First-principles data

According to r²SCAN, zircon-type ScPO4 (I41/amd) has an atomic volume of 10.5 Å³/atom. Experiment gives it a volume of 10.43 Å³/atom (diffraction).
According to GGA-PBEsol, orthorhombic Al11AcGeO17N2 (Cmc2_1) has an atomic volume of 9.4 Å³/atom.
At the r2SCAN+U level, rhombohedral CrMnK3O8 (R3m) shows an atomic volume of 15.6 Å³/atom.
According to r²SCAN, orthorhombic Ta3TiB4 (Amm2) has an atomic volume of 11.0 Å³/atom.